1. tetragonal BaFe2As2(100) surface (I4/mmm), 7.9 Å slab: GGA-PBE (remark: doubtful) calculated band gap Eg 0.00 eV; vs expt.: bulk BaFe2As2 (phase not stated): band gap = 0 eV (a metal, no gap)
2. Co, (111) film, about 14 Å thick, with Pt for the outermost Co: GGA-PBE magnetic moment per atom 1.27 Bohr magnetons per atom
3. MoSiC2 (P-4m2), Al replacing Mo (AlMo), 1 out of 8: PET-OMat-S (machine-learned potential) substitutional energy -1.80 eV
4. Ti2CN (I41/amd), P replacing N (PN), 1 out of 8: r²SCAN N(E) within ~0.4 eV of EF 0.298 states/eV per atom
5. α-Bi2Te3, two-dimensional structure, 1-layer: HSE06@PBE calculated direct band gap 1.681 eV; vs expt.: bulk Bi2Te3 (R-3m): smallest direct gap = 0.18 eV
6. Cd3S2Se(11-20) surface (P3m1), 4.3 Å slab: rev-vdW-DF2 calculated direct band gap 1.905 eV
7. SbBN2(11-20) surface (R3m), 4.3 Å slab: GGA-PBEsol (remark: doubtful: the cells may differ in a second way, such as a distortion that only some of them made, so their differences needn't come from the stated change) γ_surf -0.33 J/m^2
8. MgZn2O3(010) surface (Imm2), 4.9 Å slab: HSE06@PBE calculated direct band gap 3.864 eV; vs expt.: MgZn2O3 (alloy, P63mc): band gap = 3.99 eV (film, optical transmission)